First-principles data

According to DFT-HSE06, cubic Sn3Pb5 (P-43m, #215) has an E_form of 0.18 eV per atom.
At the MS0 level, orthorhombic Pb2HfTiO6 (Imm2, #44) (external pressure of 4 GPa) shows a mean atomic volume of 13.7 Å^3/atom.
At the DFT-HSE06 level, tetragonal HfTiIr2Ag2Ga2 (P-4m2, #115) (fixed HfTiIr2Cu2Ga2 cell) shows a density of electronic states g(E) within roughly 0.2 eV on either side of the Fermi level of 0.492 states/eV per atom.
In the lab, SiF4 (I-43m) at ambient pressure shows a volume of 15.83 Å³/atom (diffraction). At the r2SCAN+D3(BJ) level, cubic SiF4 (I-43m, #217) (external pressure of 8 GPa) shows a mean atomic volume of 11.3 Å^3/atom.
According to MS2, rhombohedral ScGeSbTe4 (R3m, #160) has a density of electronic states g(E) within roughly 0.2 eV on either side of the Fermi level of 0.096 states/eV per atom.
At the DFT-PBEsol level, RbGaGeBr6 (P312) shows a C33 of 13.18 GPa, a C44 of 5.48 GPa, a polycrystalline Poisson's ratio ν (Hill average) of 0.347, a longitudinal sound velocity v_l (polycrystalline) of 2.305 km/s, an isotropic aggregate V_S of 1.116 km/s and a θ_D from the mean sound velocity of 114.3 K.
According to DFT-PBEsol, HfIn2Sn (I-4m2) has a calculated energy gap of 0.00 eV.
At the DFT-HSE06 level, orthorhombic Ti2Ru2C3N (Cmmm, #65) shows a mean atomic volume of 9.9 Å^3/atom.
At the DFT-HSE06 level, BaMgAu2 (R-3m) shows a mean atomic volume of 27.4 Å^3/atom.
At the r2SCAN+D3(BJ) level, orthorhombic ZnIn2 (Cmmm, #65) shows an E_form of 0.13 eV per atom.
At the DFT-r2SCAN level, hexagonal Zr2N2Te (P63/mmc, #194) ((0001)-plane biaxial strain: -1%) shows a frequency of the lowest Γ-point optical mode (negative values denote imaginary frequencies) of 68.11 cm⁻¹.
At the r2SCAN+rVV10 level, VWS3Se (P3m1) (on the lattice of TaWS3Se) shows a density of electronic states g(E) within roughly 0.2 eV on either side of the Fermi level of 0.166 states/eV per atom, a spin polarization near the Fermi level of -50.00 % and a largest single-site spin moment (m_max) of 1.054 Bohr magnetons.
According to DFT-PBEsol, KBaHgSb (F-43m) has an electron effective mass m* of 0.18 m0.
At the DFT-HSE06 level, tetragonal CoPt2Ni2 (I4mm, #107) (remark: doubtful) shows an E_form of -0.26 eV per atom.
According to PBEsol on HSE06 bands+SOC, rutile GeO2 (P42/mnm) (-2% uniaxial strain along [001]) has an isotropic average of the electron mobility at T = 300 K of 364.9 cm2/V·s, a longitudinal electron mobility (parallel to stress, 300 K) of 455.1 cm2/V·s and a mean electron mobility transverse to the applied stress at 300 K of 319.8 cm2/V·s.
As measured, VP (P63/mmc) has a volume of 13.62 Å³/atom (diffraction). According to PET-MAD-S 1.6 (machine-learned potential), hexagonal VP (P-6m2, #187) has a mean atomic volume of 13.2 Å^3/atom.
At the DFT-r2SCAN level, trigonal GaAl3As2Sb2 (P3m1, #156) (under +1.12% shear between [0001] and [11-20]) shows a ΔE vs. the undeformed cell of 0.302 meV/atom and a stress in shear of 0.331 GPa.
At the EAM (force field) level, orthorhombic WCuAl (Imma, #74) shows a frequency of the lowest Γ-point optical mode (negative values denote imaginary frequencies) of 47.64 cm⁻¹.
At the DFT-HSE06 level, hexagonal LaPt4Pd (P-6m2, #187) shows a density of electronic states g(E) within roughly 0.2 eV on either side of the Fermi level of 0.529 states/eV per atom.
At the r2SCAN+rVV10 level, tetragonal Bi2ScInO (P4/mmm, #123) shows a density of electronic states g(E) within roughly 0.2 eV on either side of the Fermi level of 0.435 states/eV per atom.
According to DFT (LDA), rhombohedral BaBi2ZrO6 (R-3, #148) has a frequency of the lowest Γ-point optical mode (negative values denote imaginary frequencies) of 59.97 cm⁻¹.
At the DFT-r2SCAN level, TiRuAl2 (F-43m) (+1.2% biaxial strain in the (001) plane) shows a ΔE vs. the undeformed cell of 1.332 meV/atom and a direction-averaged in-plane stress σ_ip (positive for tension) of 1.374 GPa.
At the DFT-r2SCAN level, hexagonal YSi2 (P6/mmm, #191) (uniaxial [1-100] strain of +3.6%, laterally clamped) shows a frequency of the lowest Γ-point optical mode (negative values denote imaginary frequencies) of 141.7 cm⁻¹.
According to DFT (LDA), hexagonal ordered KSe0.5S0.5 (P63mc, #186) has a hole eff. mass (directional harmonic avg.) of 0.860 m0.